crystal; space group; system; functional; remark; result; measured
Au6ZnGa; Pmmm; -; DFT (LDA); -; calculated band gap 0.0 eV; -
LaCoGe; P4/nmm; constrained to the LaCoSi lattice; PBEsol+DMFT; -; "largest lasting moment of a d shell in the paramagnet 0.303 μB; largest instantaneous moment of a d shell 1.435 μB; mass enhancement of the quasiparticles 1.439"; -
MgCdZn2O4; R3m; +3% biaxial (11-20) strain at constant perpendicular cell length; DFT-PBEsol; doubtful: the gap is so narrow that the bands may be inverted; hole mass (harmonic mean over directions) 0.364 m_e; -
WMoNi2; P4/mmm; on the lattice of WMoRu2; SevenNet-l3i5 (machine-learned potential); -; "elastic constant C11 117.9 GPa; elastic constant C12 172.1 GPa; elastic constant C13 105.6 GPa; elastic constant C33 155.3 GPa; elastic constant C44 65.96 GPa"; -
CuHg2GaSe3S; Cm; -; PET-OMat-S (machine-learned potential); -; "shear modulus (Hill average) 19.93 GPa; Young's modulus (Hill average) 52.95 GPa; Poisson's ratio (Hill average) 0.328; longitudinal speed of sound in a polycrystal 3.453 km/s; transverse speed of sound in a polycrystal 1.745 km/s; elastic Debye temperature 197.9 K"; -
Cr2Os; Fd-3m; -; DFT-PBEsol; -; volume 12 Å³/atom; -
Ag3Cu3Sn2; R3m; under an applied pressure of 6 GPa; DFT (LDA); -; density of states within about 0.2 eV of the Fermi level 0.214 states/eV per atom; -
MgLaAlO4; Aem2; -; DFT-PBEsol; -; electron effective mass 0.44 m_e; -
ScInN2; R-3m; on the lattice of YScN2; TPSS; -; calculated smallest direct gap 1.736 eV; -
SrWF6; P312; -; PET-MAD-S 1.6 (machine-learned potential); -; volume 17 Å³/atom; -
Cu3VSSe3; R3m; -; HSE12s; -; elastic Debye temperature 235.9 K; -
In5GaNAs5; Cm; -; DFT-PBEsol; -; density of states within about 0.4 eV of the Fermi level 0.133 states/eV per atom; -
BaCa2ZnSnSiO8; P3; -; rigid-ion Morse (force field); -; lowest optical phonon at the zone centre (negative if imaginary) 64.07 cm⁻¹; -
antifluorite Mg2C; -; ε_biax = -2.25% in the (001) plane; PBEsol+D3(BJ); -; volume 12 Å³/atom; -
V2CrRh9; P4/mmm; -; DFT-PBEsol; -; "elastic constant C13 194.3 GPa; elastic constant C33 455.3 GPa; elastic constant C44 218.1 GPa; largest spin moment on one atom 1.668 μB; Poisson's ratio (Hill average) 0.239; longitudinal speed of sound in a polycrystal 6.760 km/s"; -
Eu2BiSb2; Immm; +2% uniaxial strain along [010]; DFT-r2SCAN; -; magnetic moment 2.7 μB/atom; -
RhCo; C2/m; -; DFT-r2SCAN; -; magnetic moment 1.4 μB/atom; -
Sr2PdCd; P4/mmm; -; OFR2; doubtful; mean Fermi velocity 5.349 10⁵ m/s; -
C10H8I2N2Pt; C2/c; under an applied pressure of 2 GPa; PET-OMat-S+D3(BJ) (machine-learned potential); doubtful: it relaxed to a cell whose proportions differ from the given one's by over 8%; volume 11 Å³/atom; C10H8I2N2Pt (C2/c) at ambient pressure: volume = 13.24 Å³/atom (295 K, diffraction)
AlB2-type CrB2; P6/mmm; -0.5% uniaxial strain along [0001]; SevenNet-l3i5 (machine-learned potential); -; "energy relative to the unstrained cell 0.187 meV/atom; uniaxial stress, positive in tension -1.549 GPa"; -
MnO2; Pnnm; +1.5% biaxial strain in the (001) plane; DFT-PBEsol; -; "lattice constant a 4.402 Å; lattice constant b 4.478 Å; lattice constant c 2.803 Å; density 5.226 g/cm³; mean distance to the nearest neighbour 1.870 Å; shortest distance from Mn to its first shell of neighbours 1.870 Å"; unstrained MnO2 (pyrolusite, P42/mnm): density = 5 g/cm³
InAlPSb; P21/m; +1% biaxial strain in the (001) plane; DFT-PBEsol; -; "density of states within about 0.2 eV of the Fermi level 0.303 states/eV per atom; energy relative to the unstrained cell 1.701 meV/atom; mean in-plane stress, positive in tension 1.080 GPa"; -
Lu3O; P63/mcm; -0.8% biaxial strain in the (10-10) plane; DFT-r2SCAN; -; volume 21 Å³/atom; -
C6H8N10O10; P-1; ε_biax = +0.5% in the (001) plane; PET-OMAD-S+D3(BJ) (machine-learned potential); -; "energy relative to the unstrained cell 0.060 meV/atom; mean in-plane stress, positive in tension 0.207 GPa"; -